Q: What does optB88-vdW give for Cd substituting for In (10-fold site) in InTe in I4/mcm (1 in 16) (remark: doubtful: it includes the strain energy of another functional's geometry)?
A: The substitutional energy is 0.66 eV.

Q: What does r²SCAN give for the (11-20) surface of Ga3In2PAs4 in R3m, no. 160 (t_film = 4.1 Å)?
A: The IP is 5.49 eV.

Q: What does r²SCAN+rVV10 give for a sheet of beta-InSe in P63/mmc (2 layers)?
A: The cleaving energy is 0.24 J/m2.

Task: estimate the GGA-PBEsol result for the (001) surface of NaLaO2 in I41/amd (8.5 Å film).
Answer: IP 3.32 eV

Q: What does PBE0+D3(BJ) give for the (0 1 0) surface of Ag2Na3Cl5 in Immm, no. 71 (t_film = 11.0 Å)?
A: The computed minimum direct energy gap is 4.355 eV.

Task: estimate the LDA result for the (0001) surface of α-quartz GeO2 (t_film = 9.6 Å).
Answer: CBM depth below vacuum 5.31 eV

Task: estimate the PBE+D3(BJ) result for the (111) surface of Au in Fm-3m (14.5 Å film).
Answer: E_vac − EF 5.20 eV
Experimentally, the (111) surface of Au (Fm-3m) has a work function of 5.31 eV ((111) face).

Q: What does LDA give for the (0 1 0) surface of PbSi3CGe3 in Cm, no. 8 (t_film = 11.5 Å)?
A: The computed bandgap is 0.00 eV.